Simulation summary

Hf3AlC2 MAX phase in P63/mmc by r2SCAN => B0 165 GPa
trigonal SnV2Br6 in P321 by r2SCAN+rVV10 => D_calc 4.42 g/cm³, cohesion energy 3.50 eV per atom
rhombohedral TlZn2RhSe4 in R-3m by r2SCAN => total magnetic moment per atom 0.00 Bohr magnetons per atom
orthorhombic MnFe2Al2 in Cmmm by r2SCAN => modulus of rigidity 67 GPa, elastic modulus (E) 170 GPa
rhombohedral Re2O7 in R-3, (10-11)-oriented surface by r2SCAN => ionization energy 9.23 eV
K3Bi7O9Se3 in P63 by r2SCAN => total magnetic moment per atom 0.00 Bohr magnetons per atom
Zn2Be3O5 in Cmc21 by r2SCAN+rVV10 => mean atomic volume 8.5 A^3/atom
orthorhombic Y3Pa3Hf2O16 in C222 by r2SCAN => mean atomic volume 12.6 A^3/atom
InSb2Se3S3 in Cm, (001) surface by r2SCAN+rVV10 => γ_surf 0.15 J m-2
rhombohedral CsTi28B32O8N8 in R-3m by r2SCAN+rVV10 => D_calc 4.39 g/cm³, formation energy with respect to competing phases 27 meV/atom, cohesion energy 6.86 eV per atom, DOS(EF) 0.16 per eV per atom
monoclinic Mg6Ti9N16 in P2/m, interstitial Cu (Cu_i) by r2SCAN => relaxation volume of one Cu interstitial -1.2 Å³
monoclinic CeZr6Sn16TcO48 in C2/m by PBE0 => mean atomic volume 12.2 A^3/atom
orthorhombic HoOF in Pnma by r2SCAN => E_form -4.23 eV per atom [measured: HoOF (R-3m): formation enthalpy -1220 kJ/mol (powder, 298 K, oxide melt drop solution calorimetry)]
ZnAl31As31Po in R3m by r2SCAN => Debye velocity vD 3.71 km s⁻¹, longitudinal sound velocity along the fastest direction 6.23 km s⁻¹, slowest speed of sound in any crystal direction 2.77 km s⁻¹, polycrystalline acoustic impedance 22.6 MRayl, Cahill minimum thermal conductivity κ_min at room temperature 0.78 W/(m K)
tetragonal Ba2AcAlO5 in I4/mcm, (102)-oriented surface by r2SCAN (remark: perhaps lowered by a distortion) => γ_surf 0.74 J m-2
TlSe-type TlInS2 in I4/mcm by derived from a search for surface states (r2SCAN) => semi-local surface gap normalised to the bulk value, Eg,surf/Eg,bulk 100 %